Computed values

## HfIr$_{2}$Ga intermetallic in I4/mmm, #139
WC results
density of states within about 0.2 eV of the Fermi level: 0.223 states/eV per atom
mean Fermi velocity: 8.771 10⁵ m/s

## L12 ZrAl3 in Pm-3m
GGA-PBEsol results
volume: 16.8 Å³ per atom
lab value: ZrAl3 (I4/mmm): volume 17.28 Å³/atom (diffraction)

## ScCdPt$_{4}$ intermetallic in F$\bar{4}$3m, #216
GGA-PBEsol results
formation energy: -0.66 eV per atom

## gold tin antimonide AuSn$_{2}$Sb in R$\bar{3}$m, #166, +2% biaxial strain in the (0001) plane
PET-OMAD-S (machine-learned potential) results
volume: 25.3 Å³ per atom

## In$_{5}$NP$_{2}$As$_{2}$ in R3m, #160
MACE-MPA-0 (machine-learned potential) results
bulk modulus: 66 GPa

## Nb$_{10}$CoRh intermetallic in C2/m, #12, +3% biaxial strain in the (100) plane
PET-OMat-S (machine-learned potential) results
lowest optical phonon at the zone centre (negative if imaginary): -39.21 cm⁻¹

## lithium hafnium nitride LiHf$_{2}$N$_{3}$ in P$\bar{3}$m1, #164
DSH results
computed band gap: 3.09 eV

## wolframite-type MgWO4 in P2/c
GGA-PBEsol results
bulk modulus: 145 GPa
lab value: bulk modulus 160 GPa (wolframite, powder, high-pressure x-ray diffraction)